## Sn4AgCo15 (P4/mmm, tetragonal)
PET-OMat-S (machine-learned potential) results
bulk modulus: 144 GPa

## Co2Pt3Mn (Pmm2, orthorhombic)
DFT (PBEsol) results
formation energy: -0.03 eV/atom

## pyrite-type SiO2 (Pa-3)
DD-PBE0 results
theoretical smallest direct gap: 7.622 eV
experiment: SiO2 (P42/mnm): optical gap = 8.75 eV (single crystal, 290 K, optical absorption threshold)

## TaMoS2Se2, sheet, +4% uniaxial strain along a shortest lattice vector
DFT (r2SCAN) results
transverse strain in the plane: -1.143 %

## SrCa2NP (P4/mmm)
DFT (r2SCAN) results
formation energy: -1.13 eV/atom

## SrN6 (P21/m, monoclinic), ε_[100] = +1%, uniaxial
revM11 results
theoretical smallest direct gap: 10.35 eV
median energy of the optical transitions: 12.84 eV

## KLiSO4 (I-4, tetragonal)
hybrid DFT (HSE06) results
theoretical band gap: 7.15 eV

## Ba6ScPbO2 (P4/mmm), P4/mmm order with 33% unlike pairs
DFT (PBEsol) results
density of states within about 0.4 eV of the Fermi level: 1.071 states/eV per atom
energy relative to the Fm-3m order: -2.767 meV/atom

## Ag3Li (Pm-3m, cubic)
MS-PBEl results
volume: 16.4 Å³/atom

## AgKO2 (Pmmm, orthorhombic)
MACE-MPA-0 (machine-learned potential) results
volume: 16.8 Å³/atom

## AlGaSc2N4 (I-4, tetragonal)
DFT (PBEsol) results
lowest optical phonon at the zone centre (negative if imaginary): 221.4 cm⁻¹
mean electronic relative permittivity: 6.239
long-wavelength refractive index (mean over directions): 2.498
birefringence (extraordinary less ordinary index): -0.023

## RuY (Pm-3m, cubic)
DFT (r2SCAN) results
volume: 19.5 Å³/atom

## CS2 (Pnma), at 1.5 GPa
rVV10 results
remark: without LO-TO splitting
highest zone-center phonon frequency: 1503 cm-1
experiment: CS2 (Cmce) at ambient pressure: highest zone-centre phonon = 1530 cm⁻¹ (ATR infrared)

## CuLi4Cl5 (R3m, rhombohedral)
DFT (PBEsol) results
formation energy: -1.58 eV/atom

## ZrTe (Fm-3m, cubic)
DFT (PBEsol) results
formation energy: -0.56 eV/atom

## Fe4Sb4Se3S (P1, triclinic), at p = 20 GPa
TM results
theoretical smallest direct gap: 0.868 eV